DFT results

NaLiAl₂O₄ [C222₁, no. 20] by PBEsol -> reciprocal of the direction-averaged inverse hole effective mass 2.672 m₀, modulus of rigidity (Hill average) 42.95 GPa, Young's modulus (Voigt–Reuss–Hill average) 110.2 GPa, ν_H 0.284, longitudinal wave speed c_L in a polycrystal 7.324 km s⁻¹
WMoN₂ [P-3m1, no. 164], +2% equibiaxial strain in (0001), other strain components zero by PET-OMat-S (machine-learned potential) -> strain-induced change in total energy 18.93 meV per atom, mean in-plane normal stress in the tension-positive convention 14.20 GPa
In₃GaN₄ [Pm, no. 6], biaxially strained by -1% in the (001) plane by r2SCAN -> atomic volume 14.3 Å3/atom
TiVSiGe [Pmm2, no. 25] by PBEsol -> average DOS within approximately ±0.2 eV of the Fermi level 0.600 states/eV per atom
Ga₃AlN₄ [Cm, no. 8] by r2SCAN -> atomic volume 11.1 Å3/atom
HfZrNb2O8 [Pmm2] by PET-OMat-S (machine-learned potential) -> lowest zone-center optical phonon frequency (negative if imaginary) 85.52 1/cm
MgSiSb₂O₈ [Amm2, no. 38] by PBEsol -> ΔH_f -1.58 eV atom⁻¹
copper iron tin sulfide [Fmm2, no. 42] by LAK -> net spin moment 0.00 μB per atom
Au₂CdGeO₄ [P-3m1, no. 164] by r2SCAN (remark: doubtful: it includes the strain energy of another functional's geometry) -> ΔH_f -0.54 eV atom⁻¹
La2ScAl3O9 [Cmmm] by MACE-MPA-0 (machine-learned potential) -> atomic volume 10.6 Å3/atom
GaBGeO [P3m1, no. 156], at 10 GPa by PBEsol -> atomic volume 12.6 Å3/atom
Cs₂HgGeCl₆ [Amm2, no. 38] by PBEsol -> average DOS within approximately ±0.2 eV of the Fermi level 0.050 states/eV per atom
SnZnSeTe [P3m1, no. 156] by mBJ -> electron effective mass m* 0.51 m₀
NiVNb₂O₈ [Cm, no. 8] by r2SCAN -> net spin moment 0.08 μB per atom
Ga₃AlP₃As [R3m, no. 160], biaxially strained by -4.5% in the (11-20) plane by GFN1-xTB (tight binding) -> atomic volume 21.1 Å3/atom
NiAs-type PtSb [P63/mmc], -1% biaxial strain in the (11-20) plane by revTPSS -> average DOS within approximately ±0.2 eV of the Fermi level 0.460 states/eV per atom
VRuNb2O8 [Immm], +2% biaxial strain in the (001) plane by PBEsol (remark: doubtful) -> net spin moment 0.05 μB per atom
W2Mo2SSe7 [P3m1], -1.5% biaxial strain in the (0001) plane, other dimensions held by PBE+D3(BJ) -> electron effective mass m* 0.49 m₀
HfSnO₄ [Pmmn, no. 59], at 8 GPa by PBEsol -> a-axis length 3.545 Å, unit-cell edge length b 3.504 Å, c-axis length 10.34 Å, density 9.343 g/cm^3, average nearest-neighbour interatomic distance 2.032 Å, average distance from the Sn site to its 4 nearest neighbors 2.038 Å
lithium hexafluorophosphate [R-3, no. 148], biaxially strained by +1% in the (0001) plane by PBE (remark: doubtful) -> reciprocal of the direction-averaged inverse hole effective mass 7.443 m₀
ZrTa₃AlC₅ [R3m, no. 160], -2.25% [0001] uniaxial strain by PBEsol -> average DOS within approximately ±0.2 eV of the Fermi level 0.226 states/eV per atom
WMo3S8 [Pmm2], +2% biaxial strain in the (010) plane by PBE+D3(BJ) -> maximum distance from W to its first-shell neighbors 2.418 Å, strain along the (010) plane normal -0.661 %
CsCl-type RuZr by WC -> calculated E_g 0.00 eV
orthorhombic tridymite (SiO2) [C2221], +1.5% biaxial strain in the (001) plane by rigid-ion Morse (force field) -> atomic volume 15.7 Å3/atom [lab value: unstrained SiO2 (C2221): volume 15.08 Å³/atom (diffraction)]
CoPt₂NiSi₄ [Pm, no. 6], biaxially strained by +0.5% in the (001) plane by PBE -> average DOS within approximately ±0.2 eV of the Fermi level 0.268 states/eV per atom, strain-induced change in total energy 0.622 meV per atom, mean in-plane normal stress in the tension-positive convention 1.502 GPa
Mn₃Co₆Ga₂Sn [P-3m1, no. 164] by MACE-MPA-0 (machine-learned potential) (remark: without LO-TO splitting) -> ω_max(Γ) 245 1/cm
HfOsSi [P-62m], -1.2% uniaxial strain along [11-20] by PET-OMAD-S (machine-learned potential) -> strain-induced change in total energy 2.118 meV per atom, longitudinal stress in uniaxial tension (+) or compression (−) -3.625 GPa
bcc gold by PBEsol -> average DOS within approximately ±0.2 eV of the Fermi level 0.281 states/eV per atom, mean Fermi velocity ⟨v_F⟩ 14.06 10⁵ m/s
PtPdSi [P3m1, no. 156], applied [1-100]–[0001] shear of +4.5% by PBEsol -> average DOS within approximately ±0.2 eV of the Fermi level 0.281 states/eV per atom
HfMoC₂ [P4/mmm, no. 123] by LDA -> average DOS within approximately ±0.2 eV of the Fermi level 0.402 states/eV per atom, mean Fermi velocity ⟨v_F⟩ 6.591 10⁵ m/s
CdZn₃O₄ [Amm2, no. 38], biaxially strained by +1% in the (001) plane by PBE (remark: doubtful: the gap is so narrow that the bands may be inverted) -> electron effective mass m* 0.06 m₀
GeSi3 [C2/m] by HSE06@PBE -> calculated lowest direct band-gap energy E_dir 1.417 eV